Simulation summary

GaAsO3 (space group #182) was studied in r2SCAN+rVV10, where its shear modulus of elasticity equals 30 GPa and its Young's modulus (Y) equals 77 GPa. Be3Co2O5 (space group Cc) was studied in r2SCAN+U, where its volumetric mass density equals 4.33 g cm⁻³. Within DFT (r2SCAN), BiSnCs2As (space group #46) is found to have a magnetic moment of 0.00 μB/atom. Within DFT (r2SCAN), ZrNa2Cl6 (space group #150) is found to have a magnetic moment of 0.00 μB/atom. Within r2SCAN+rVV10, ZrSc2S4 (space group #65) is found to have a mean discharge potential against lithium with a lower cut-off of 0.05 V of 0.41 V, a gravimetric Li capacity (0.05 V lower cut-off) of 693 mAh/g and a volumetric change when discharged against lithium to a 0.05 V cut-off of 85 %. Within DFT (r2SCAN), CsRbF2 (space group R-3m) is found to have a volume per atom of 24.7 Å³ per atom. Li2Eu2Be3F12 (space group P213) was studied in DFT (r2SCAN), where its heat of formation equals -3.55 eV per atom. MnLi2SiO4 (space group #36) was studied in r2SCAN+U, where its magnetic moment equals 0.00 μB/atom. Bi3Cd4Cs (space group #123) was studied in DFT (r2SCAN), where its heat of formation equals -0.20 eV per atom. Within DFT (PBE), TaTiO4 (space group #65) (no spin) is found to have a compression modulus of 211 GPa. KTcAgH9 (space group Amm2) was studied in DFT (r2SCAN), where its heat of formation equals -0.10 eV per atom. Within DFT (r2SCAN), CuSrBa3O5 (space group #44) is found to have a magnetic moment of 0.00 μB/atom. Within DFT (r2SCAN), Co13Y (space group #226) is found to have a volumetric mass density of 8.26 g cm⁻³, a decomposition energy (negative if stable) of 18 meV atom⁻¹, a cohesive energy E_c of 4.71 eV per atom and a N(E_F) of 0.81 per eV per atom. Be2Li11N5 (space group #160) was studied in DFT (r2SCAN), where its heat of formation equals -0.63 eV per atom. Within r2SCAN+U, WFeBaRaO6 (space group #119) is found to have a heat of formation of -2.63 eV per atom. Within vdW-DF3-opt2, ScCuSrS3 (space group #63) is found to have a volume per atom of 19.6 Å³ per atom. Within r2SCAN+rVV10, NbAu3Te4 (space group #111) is found to have a volume per atom of 27.9 Å³ per atom. Within DFT (r2SCAN), W3UN6 (space group #193) is found to have a volume per atom of 12.0 Å³ per atom. Mn2NaO4 (space group #2) was studied in r2SCAN+U, where its magnetic moment equals 0.00 μB/atom. Within DFT (r2SCAN), Pd2Sb (space group #62) is found to have a volumetric mass density of 10.61 g cm⁻³, a decomposition energy (negative if stable) of 41 meV atom⁻¹, a cohesive energy E_c of 3.99 eV per atom and a N(E_F) of 0.48 per eV per atom. In the lab, Pd2Sb (naldrettite, Cmc21) shows a density of 10.694 g/cm³ (calculated from X-ray cell). ZrEuSiO5 (space group #15) was studied in r2SCAN+rVV10, where its heat of formation equals -3.45 eV per atom. Cs2AgFe2O3 (space group P63/m) was studied in DFT (r2SCAN), where its heat of formation equals -1.14 eV per atom. CoRbGe2O6 (space group #146) was studied in r2SCAN+rVV10, where its magnetic moment equals 0.00 μB/atom. Within DFT (r2SCAN), Na4Mg(SCN)6 (space group P-31c) is found to have a volume per atom of 19.3 Å³ per atom. Experiment gives it a volume of 19.66 Å³/atom (diffraction).